DFT results

At the PBEsol level, Ta5Ge3 in I4/mcm (+2.4% biaxial strain in the (001) plane) shows a density of states within about 0.4 eV of the Fermi level of 0.396 states/eV per atom, an energy relative to the unstrained cell of 21.51 meV/atom and a mean in-plane stress, positive in tension of 8.451 GPa.
According to GFN1-xTB (tight binding), CdPb3Te4 in Pm-3m (+2.4% biaxial strain in the (001) plane, other dimensions held) has an energy relative to the unstrained cell of 25.11 meV/atom and a mean in-plane stress, positive in tension of 5.176 GPa.
According to PBEsol, BaLaGaO4 in I4mm (-3% uniaxial strain along [001]) has a calculated band gap of 3.02 eV.
According to PW91, In3NAs2 in Imm2 (+3% biaxial strain in the (001) plane) has an energy relative to the unstrained cell of 9.858 meV/atom and a mean in-plane stress, positive in tension of 2.157 GPa.
At the WC level, CdZnO2 in P-4m2 (+1.5% shear strain between [110] and [001]) (remark: without LO-TO splitting) shows a highest zone-center phonon frequency of 511 cm⁻¹.
At the PET-MAD-S 1.6 (machine-learned potential) level, Au4AsF in P-43m (remark: without LO-TO splitting) shows a highest zone-center phonon frequency of 344 cm⁻¹.
According to vdW-DF-C09, Mo3WS5Se3 in P3m1 (+1.6% biaxial strain in the (0001) plane) has a calculated band gap of 0.53 eV.
At the PBE level, Pb2LaNbO6 in C2/m (+1% biaxial strain in the (010) plane) (remark: doubtful) shows a hole mass (harmonic mean over directions) of 0.899 m_e.
According to Tersoff (force field), SiGe in R3m has a lowest optical phonon at the zone centre (negative if imaginary) of 170.5 cm⁻¹.
According to HSE06@PBE, Cs2CdS2O6 in R-3m (at 3 GPa) has a calculated smallest direct gap of 5.364 eV.
According to LDA, cubic spinel Zn2GeO4 in Fd-3m (remark: doubtful: it includes the strain energy of another functional's geometry) has a formation energy of -1.82 eV per atom.
According to LDA, an atomically thin sheet of In2GaSb3Te9 (remark: doubtful) has an electron affinity of 4.64 eV.
At the TPSS level, TaRuN2 in P-6m2 shows a density of states within about 0.2 eV of the Fermi level of 0.959 states/eV per atom and a mean Fermi velocity of 2.501 10⁵ m/s.
According to MACE-MPA-0 (machine-learned potential), HfTaCSi in P4/mmm has a shear modulus (Hill average) of 104.9 GPa, a Young's modulus (Hill average) of 265.1 GPa, an elastic constant C11 of 351.9 GPa, an elastic constant C12 of 199.7 GPa, an elastic constant C13 of 67.73 GPa and an elastic constant C33 of 330.6 GPa.
Experiment gives unstrained TiAg (P4/mmm) a volume of 17.17 Å³/atom (diffraction). According to LDA, B11 TiAg in P4/nmm (-1.5% uniaxial strain along [100]) has a volume of 15.9 Å³ per atom.
According to WC, MoVN2 in Pmm2 has a density of states within about 0.2 eV of the Fermi level of 0.473 states/eV per atom and a mean Fermi velocity of 3.790 10⁵ m/s.